First-principles data

At the r2SCAN+rVV10 level, ordered Hf₀.₅Zr₀.₅S₀.₅Se₁.₅ (space group Cm) shows a calculated smallest direct gap of 0.771 eV.

According to DFT (r2SCAN), the (100) surface of Cd5Se4Te (space group I-4) (4.9 Å film) has a calculated smallest direct gap of 2.008 eV. In experiments on CdSe0.8Te0.2 (alloy, P63mc), the band gap is 1.56 eV (film, optical absorption).

According to MS2, Ba₂PdPH(010) (space group P2₁/m) (8.8 Å film) has a calculated smallest direct gap of 1.206 eV.

At the hybrid DFT (HSE06) level, a (100) slab of Li₅CuO₄ (lithium copper oxide) (space group P1̄) (9.9 Å film) shows a calculated smallest direct gap of 2.885 eV.

At the hybrid DFT (HSE06) level, O3-NaCoO2 (space group R-3m) shows a calculated smallest direct gap of 4.220 eV.

At the DFT (r2SCAN) level, a (001) slab of K₂TlCl₃ (potassium thallium chloride) (space group Immm) (13.3 Å film) shows a calculated smallest direct gap of 4.311 eV.

According to r2SCAN+D3(BJ), a sheet of BiSe2 (space group C2/m) (3 layers) has a calculated smallest direct gap of 1.177 eV.

According to DFT (PBEsol), the (11-20) surface of KZnSb (space group P63/mmc) (6.7 Å film) has a calculated smallest direct gap of 0.799 eV.

According to DFT (r2SCAN), the (010) surface of Sc3InGaN5 (space group Imm2) (9.0 Å film) has a calculated smallest direct gap of 1.362 eV.

At the DFT (r2SCAN) level, ThCuAsO(100) (space group P4/nmm) (3.9 Å film) (remark: doubtful: the gap is so narrow that the bands may be crossed or inverted) shows a calculated smallest direct gap of 0.081 eV.

At the DFT (r2SCAN) level, a (100) slab of RbZnInAs₂ (rubidium zinc indium arsenide) (space group C2/m) (6.7 Å film) shows a calculated smallest direct gap of 0.625 eV.

At the rVV10 level, a (112̄0) slab of AuCuF₆ (gold copper fluoride) (space group R3̄) (10.6 Å film) shows a calculated smallest direct gap of 0.211 eV.